DFT results

Crystal  Symmetry  Case  Method  Remark  Volume [Å³ per atom]  measured
Hf5Ga4 intermetallic  P63/mcm  -  DFT (PBEsol)  -  18.3  -
Pb2MgSeTe2  I4/mmm  -  DFT (PBEsol)  -  30.0  -
Cu2CdSiS4  Pmn21  pressure: 7.5 GPa  PET-OMat-S (machine-learned potential)  -  18.0  Cu2CdSiS4 (Pmn21) at ambient pressure: volume 19.24 Å³/atom (diffraction)
scandium bismuth iron oxide (ScBiFe2O6)  R3  AFM, alternating (0001) planes  DFT (PBEsol)  -  11.4  -
cerium nickel silicide (CeNiSi)  I41md  -  DFT (PBEsol)  -  18.2  -
iron bismuth oxide (FeBiO4)  I41/a  pressure: 3 GPa  hybrid DFT (HSE06)  doubtful: the run may have ended in a false, metastable or unconverged electronic or spin state  11.8  -
SrAgTeI  P4/nmm  -  TPSS  -  32.1  -
In4AlN4Sb  R3m  (0001)-plane biaxial strain: -2%  DFT (r2SCAN)  -  17.2  -
NiAs-type AlAs  P63/mmc  uniaxial strain ∥ [0001]: +2%  TPSS  -  18.5  unstrained AlAs (F-43m): volume 22.67 Å³/atom (diffraction)
ordered Mg0.25Cd0.25Hg0.5S  P4mm  -  DFT (r2SCAN)  -  20.3  -
copper zinc tin oxide (Cu2ZnSnO4)  P-1  C2/m-ordered  DFT (r2SCAN)  -  12.5  -
Cu2CrSiSe4  I-42m  -  DFT (PBEsol)  -  20.9  -
strontium iron lead oxide (Sr2FePbO6)  I4/m  -  CHGNet 0.3.0 (machine-learned potential)  not the ground state  13.8  -
Ti2CuAl intermetallic  Pmmm  -  DFT (PBEsol)  -  14.7  -
Ti6O  P-31c  +1.2% biaxial strain in the (10-10) plane  GFN1-xTB (tight binding)  -  16.0  unstrained Ti6O (P-31c): volume 15.49 Å³/atom (diffraction)
AgCdHgBSe4  I-4  uniaxial strain ∥ [100]: +1%  hybrid DFT (HSE06)  -  24.1  -